SnSiGe2 [Pm], -1% uniaxial strain along [010] by DFT (r2SCAN) -> distance from silicon to the furthest atom in its first coordination sphere 2.545 Å, ⟨ε⊥⟩ 0.204 %
ZnHg3SeTe3 [R3m] by revTPSS (remark: doubtful: it includes the strain energy of another functional's geometry) -> E_f -0.2 eV atom⁻¹
GeSb₂Se₄ [R3̄m, rhombohedral], at 1 GPa by DFT-LDA -> lowest Γ-point phonon frequency excluding acoustic modes (imaginary reported as negative) 46.63 cm^-1
PbSnSe2 [P4/nmm] by GAM -> calculated Eg 0.7 eV
Ti₂ZrSSe₅ [P3m1, trigonal] by HSE06+D3(BJ) -> lowest Γ-point phonon frequency excluding acoustic modes (imaginary reported as negative) 32.56 cm^-1
Sr₆GeO₈ [Fm3̄m, cubic] by PET-OMat-S+D3(BJ) (machine-learned potential) -> average volume per atom 17 Å3/atom
cobalt oxide (CoO) [Cmc2₁, orthorhombic] by HSE12s (remark: doubtful: it relaxed to a cell whose proportions differ from the given one's by over 8%) -> maximum site-projected spin moment 2.642 μ_B; vs measured: CoO (Fm-3m): ordered moment 3.8 μB (for Co, bulk)
BiRb₂OF₅ [I4mm, tetragonal] by hybrid DFT (HSE06) (remark: doubtful: two programs disagree under PBEsol) -> c 9.746 Å
La₂MgSiO₆ [C2/m, monoclinic], on the lattice of MgLa2TiO6 by DFT (r2SCAN) -> ⟨ε∞⟩ 4.312, orientationally averaged refractive index in the long-wavelength limit 2.077
tetragonal NbYO₄ [I4₁/a, tetragonal], -1.5% uniaxial strain along [001] by DFT (r2SCAN) -> average volume per atom 12 Å3/atom; vs measured: unstrained NbYO4 (C2/c): volume 12.22 Å³/atom (diffraction)
MgCdPtO4 [Imma] by DFT (PBEsol) -> average volume per atom 12 Å3/atom
MgPbPAs [I212121] by GLLB-SC -> calculated smallest direct gap 0.752 eV
Mo, +1.6% biaxial strain in the (110) plane by DFT-LDA -> N(E) within ~0.2 eV of EF 0.607 states/eV per atom, average Fermi velocity 8.039 10⁵ m/s, strain energy per atom 11.62 meV atom⁻¹, average in-plane stress (tensile positive) 7.175 GPa
cadmium indium aluminum oxide (CdInAlO₄) [Imma, orthorhombic] by DFT (r2SCAN) -> lowest Γ-point phonon frequency excluding acoustic modes (imaginary reported as negative) 110.5 cm^-1, lattice thermal conductivity at 300 K, averaged over x, y and z 12.87 W/(m K), lattice thermal conductivity (κxx + κyy + κzz)/3 at 300 K with one isotope per element 13.03 W/(m K)
Fe-Al compound FeAl₃ [P4₂/mnm, tetragonal] by BEEF-vdW -> average volume per atom 16 Å3/atom
SnZnCu₂S₂Te₂ [Fmm2, orthorhombic], at 4 GPa by hybrid DFT (HSE06) -> average volume per atom 23 Å3/atom
sodium tantalum bismuth oxide (Na₂TaBiO₆) [R3, rhombohedral], -1.6% biaxial strain in the (0001) plane by DFT (PBEsol) -> lowest Γ-point phonon frequency excluding acoustic modes (imaginary reported as negative) 93.40 cm^-1, ⟨ε∞⟩ 5.799, orientationally averaged refractive index in the long-wavelength limit 2.408, optical birefringence (extraordinary minus ordinary) 0.072
Cd₂Pb₂SSe₃ [Pm, monoclinic] by hybrid DFT (HSE06) -> calculated smallest direct gap 1.032 eV
Bi₅Sn₂Ga₂Zn₂Sb [C2, monoclinic] by PET-OMat-S (machine-learned potential) -> shear sound speed (polycrystalline) 1.557 km/s, ΘD (elastic) 158.4 K
Cs4BaSr3Bi4 [I-42m], +1.6% biaxial strain in the (001) plane, other dimensions held by hybrid DFT (HSE06) -> calculated smallest direct gap 1.175 eV, strain energy per atom 2.385 meV atom⁻¹, average in-plane stress (tensile positive) 0.443 GPa
MgZn5S3Te3 [P3m1] by DFT (r2SCAN) -> effective mass of electrons 0.18 m_e
Ba-Eu-Ca-Mg compound Ba₂EuCaMg₂ [I4/mmm, tetragonal] by AM05+U (remark: not the ground state) -> calculated Eg 0.0 eV
Nb₄Se₃S₅ [Cm, monoclinic] by r²SCAN+D3(BJ) -> average volume per atom 20 Å3/atom
Hf₂Ge₂SeS [P4mm, tetragonal] by DFT (PBEsol) -> Γ-point frequency of the computational cell's topmost phonon branch 272.9 cm^-1, excess enthalpy over a mechanical mixture of P4/nmm HfGeSe and P4/nmm HfGeS 13.05 meV atom⁻¹